1. tetragonal CaSr4Zn [P4/mmm], biaxially strained by -1.2% in the (001) plane: PET-MAD-S 1.6 (machine-learned potential) energy relative to the unstrained cell 1.072 meV/atom, mean in-plane stress, positive in tension -0.327 GPa
2. Ruddlesden–Popper O7Ru2Sr3 [I4/mmm], biaxially strained by -1% in the (110) plane: MACE-MPA-0 (machine-learned potential) volume 13.4 Å³/atom; vs expt.: unstrained O7Ru2Sr3 (I4/mmm): volume = 12.96 Å³/atom (diffraction)